Computed values

K2NiF4-type Ca2GeO4 (I4/mmm), +1.5% biaxial strain in the (100) plane by DD-RSH-CAM => computed energy band gap 6.36 eV
Ti3Ir2NiZn2Si (Amm2, No. 38) by SevenNet-l3i5 (machine-learned potential) => formation energy from the elements -0.71 eV atom⁻¹
SbTeSe3 (P21/m), at 6 GPa by r2SCAN+D4 => density of states N(E) averaged over approximately EF ± 0.2 eV 0.149 states/eV per atom
MgTcF6 (R-3) by PET-MAD-S 1.6 (machine-learned potential) => mean atomic volume 12.6 A^3/atom
Ni2CuSe6 (C2/m, No. 12), under uniaxial strain of -1% in the [010] direction by DFT-PBEsol => mean atomic volume 17.4 A^3/atom
VNi3Se4 (P-42m, No. 111) by DFT-HSE06 => computed energy band gap 0.00 eV
montroydite (HgO) (Pnma) by HSE06+D3 => a 6.651 Å, b lattice parameter 5.715 Å, lattice parameter c 3.624 Å, mass per unit volume 10.44 g/cm³, mean NN distance 2.029 Å, distance from mercury to the closest atom in its first coordination shell 2.029 Å [measured: a = 6.612, b = 5.52, c = 3.521 Å (on the paper's own axes), density 11.14 g/cm³ (montroydite, orthorhombic)]
Pb2SnZnSe4 (P4/mmm, No. 123), with the lattice vectors of Pb2SnZnS4 by DFT-r2SCAN => reflectance R at λ = 589 nm 55.51 %, RI at 589 nm 4.846, k at 589 nm 3.065, RI at 193 nm 1.162, k at 193 nm 1.796
Pb2ZrO6 (P-3m1, No. 164) by MACE-MPA-0 (machine-learned potential) => bulk modulus K 86 GPa
TaWMo2Se8 (Imm2, No. 44) by rev-vdW-DF2 => density of states N(E) averaged over approximately EF ± 0.4 eV 0.302 states/eV per atom
Mo4N3 (C2/m, No. 12) by DFT-PBEsol => density of states N(E) averaged over approximately EF ± 0.2 eV 0.380 states/eV per atom, Hill-averaged shear modulus GH 155.8 GPa, polycrystalline Young's modulus (Hill) 406.4 GPa, Poisson's ratio νH in the Hill approximation 0.304, longitudinal sound velocity vl (polycrystalline) 7.636 km/s, aggregate shear-wave velocity VS 4.049 km/s
Ba3Ga4Pb2 (C2/m, No. 12) by SevenNet-l3i5 (machine-learned potential) => formation energy from the elements -0.48 eV atom⁻¹
Cd2Pb2SSe2Te (Amm2, No. 38) by vdW-DF-C09 (remark: doubtful) => conduction-band effective mass 0.28 mₑ
C2H2N2S2 (Pbca, No. 61), under an applied pressure of 1.5 GPa by HSE06+D3(BJ) => computed minimum direct energy gap 3.761 eV
TaIr (Pm-3m, No. 221) by rSCAN => computed energy band gap 0.00 eV
Cu5Ni7 (P3m1, No. 156) by MN15-L => density of states N(E) averaged over approximately EF ± 0.4 eV 0.963 states/eV per atom, spin polarisation near the Fermi level -69.35 %, largest on-site spin moment 0.836 μ_B